DFT results

PbRu₃O₈ (C2/m) (uniaxial [001] strain of -2%) was studied in PBE, where its density of states within about 0.4 eV of the Fermi energy equals 0.620 states/eV per atom, its E_strained − E_unstrained equals 1.335 meV atom⁻¹ and its uniaxial normal stress (compression negative) equals -1.847 GPa. Ba2TiSnO6 (P4/mmm) (+4.5% uniaxial strain along [110]) was studied in HSE06, where its calculated energy band gap equals 3.11 eV. Within PET-OMat-S (machine-learned potential), Ti₂W₂AlC₃ (P3m1) (remark: without LO-TO splitting) is found to have a highest Γ-point phonon frequency of 694 1/cm. Within PBEsol, ordered CaTe₀.₇₅Se₀.₂₅ (Pm3̄m) is found to have a heat of formation of -1.72 eV per atom. Within PBEsol0, Na₄H₃F (P4/mmm) (+2.25% [110]/[001] shear strain) is found to have a calculated Eg^dir of 6.532 eV. Within PBE+SOC, Au₂AgSn (C2/m) (under 0.5 GPa) is found to have a density of states within about 0.2 eV of the Fermi energy of 0.286 states/eV per atom and a Fermi-surface average of vF of 9.837 10⁵ m/s. Within PBEsol, ordered Rb₀.₅K₀.₅CdF₃ (P4/mmm) is found to have a heat of formation of -2.41 eV per atom. NbW2Ge3Si3 (I4mm) (-2% biaxial strain in the (100) plane) was studied in PET-OMAD-S (machine-learned potential), where its volume equals 14.1 Å^3/atom. Within PBE, CrFeTe2 (P-3m1) is found to have a magnetization M of 1.01 μ_B/atom. Ta2NbN3 (P-6) (-2.25% biaxial strain in the (10-10) plane) was studied in PBE, where its E_strained − E_unstrained equals 22.91 meV atom⁻¹ and its ⟨σ∥⟩ (tension positive) equals -14.33 GPa. In the lab, Ga2O3 (C2/m) shows a volume of 10.44 Å³/atom (273 K, diffraction). bixbyite gallium sesquioxide was studied in PBE, where its volume equals 10.4 Å^3/atom. ordered SnZr₀.₅Ti₀.₅O₃ (Pmm2) was studied in SevenNet-l3i5 (machine-learned potential) (remark: without LO-TO splitting), where its highest Γ-point phonon frequency equals 727 1/cm.